CdTiCl6 [C2]
functional: PET-MAD-S 1.6+D3(BJ) (machine-learned potential)
average volume per atom: 25.0 Å3/atom

Li$_4$In$_2$AlAs [C2/m]
functional: DFT (PBEsol)
average volume per atom: 17.5 Å3/atom

IrCu2Al3 [Cmmm]
functional: PET-MAD-S 1.6 (machine-learned potential)
average volume per atom: 13.1 Å3/atom

GaAlAsSb [R3m]
functional: DFT-LDA
average volume per atom: 25.1 Å3/atom

NaNbO3 [R3c]
functional: PET-OMat-S (machine-learned potential)
average volume per atom: 12.6 Å3/atom
experiment: volume = 11.93 Å³/atom (84 K, diffraction)

Na$_3$LiCr$_2$O$_8$ [Amm2]
functional: PET-OMAD-S (machine-learned potential)
average volume per atom: 13.2 Å3/atom

Ni$_3$Zn$_2$Sn$_2$ [C2/m]
functional: DFT (PBEsol)
average volume per atom: 15.9 Å3/atom

Ta2WCN2 [Pm]
functional: PET-MAD-S 1.6 (machine-learned potential)
average volume per atom: 11.4 Å3/atom

monoclinic CoGe
functional: DFT (PBEsol)
average volume per atom: 12.9 Å3/atom

ZnCdSn$_2$As$_2$P$_2$ [P1]
functional: r2SCAN meta-GGA
average volume per atom: 25.4 Å3/atom

InGaN2 [Pmn21]
functional: DFT (PBEsol)
average volume per atom: 13.3 Å3/atom

TiZrP2Cl2 [Pm]
functional: rVV10
average volume per atom: 22.6 Å3/atom

Ga$_5$AlSb$_5$P [Cm]
functional: PET-MAD-S 1.6 (machine-learned potential)
average volume per atom: 27.4 Å3/atom

2H-SnS2 [P-3m1]
functional: PBE+D3(BJ)
average volume per atom: 22.5 Å3/atom

SrPbHfTiO$_6$ [I$\bar{4}$]
functional: DFT (PBEsol)
average volume per atom: 12.7 Å3/atom

orthorhombic PtSi [Pnma]
functional: r2SCAN meta-GGA
average volume per atom: 15.1 Å3/atom
experiment: volume = 14.79 Å³/atom (diffraction)

Mn$_3$Fe [Pm$\bar{3}$m]
functional: PET-OMat-S (machine-learned potential)
average volume per atom: 11.3 Å3/atom

MgSnSTe [R3m]
functional: SevenNet-l3i5 (machine-learned potential)
average volume per atom: 26.3 Å3/atom

CaMgRb$_2$F$_6$ [Fm$\bar{3}$m]
functional: LAK
average volume per atom: 15.2 Å3/atom

ordered W$_{0.25}$Mo$_{0.75}$ [Cmmm]
functional: DFT (PBE)
average volume per atom: 15.9 Å3/atom

Si2CSn [R3m]
functional: DFT (PBE)
average volume per atom: 18.4 Å3/atom

RuIr [P$\bar{3}$m1]
functional: PET-MAD-S 1.6 (machine-learned potential)
average volume per atom: 14.0 Å3/atom

MgZn$_4$CdO$_6$ [P3m1]
functional: MACE-MPA-0 (machine-learned potential)
average volume per atom: 13.1 Å3/atom

alpha-CsSnI$_3$
functional: PET-OMAD-S (machine-learned potential)
average volume per atom: 45.8 Å3/atom
experiment: CsSnI3 (Pnma): volume = 43.59 Å³/atom (300 K, diffraction)

Cd$_4$Zn$_4$S$_6$TeSe [Fmm2]
functional: PET-OMat-S (machine-learned potential)
average volume per atom: 24.6 Å3/atom

CoNiAs$_2$ [Pmma]
functional: DFT-LDA
average volume per atom: 13.2 Å3/atom

AgCrS$_2$ [R3m]
functional: PET-OMat-S (machine-learned potential)
average volume per atom: 18.5 Å3/atom
experiment: volume = 18.11 Å³/atom (diffraction)

InBAlAs3 [Imm2]
functional: r2SCAN meta-GGA
average volume per atom: 21.3 Å3/atom

ordered GaP$_{0.125}$As$_{0.875}$ [Cm]
functional: r2SCAN meta-GGA
average volume per atom: 22.6 Å3/atom

PtGa4 [Ccce]
functional: DFT (PBEsol)
average volume per atom: 17.5 Å3/atom

Al$_4$N$_3$P [P3m1]
functional: DFT (PBEsol)
average volume per atom: 12.5 Å3/atom

trigonal SbI$_3$
functional: rev-vdW-DF2
average volume per atom: 41.6 Å3/atom
experiment: volume = 42.20 Å³/atom (diffraction)